Computed values

formula & symmetry & observed & functional & mean atomic volume [Å^3/atom] \\
\hline
Ba5Ge3 & P4/ncc & volume 37.54 Å³/atom (298 K, diffraction) & DFT-PBEsol & 36 \\
Ho3Pt & Pnma & - & DFT-r2SCAN & 27 \\
ordered Mg0.9375Zn0.0625O & Im-3m & - & r2SCAN+rVV10 & 9 \\
Ba16Al8SnSb7S39Cl & Cm & - & HSEsol & 26 \\
LaReO4(CO3) & P21/c & - & r2SCAN+rVV10 & 16 \\
MnCo5Pt4 & C2 & - & DFT-r2SCAN & 13 \\
AsTe2 & P-3m1 & - & optB86b-vdW & 28 \\
rock salt YbO & - & volume 14.35 Å³/atom (diffraction) & DFT-r2SCAN & 14 \\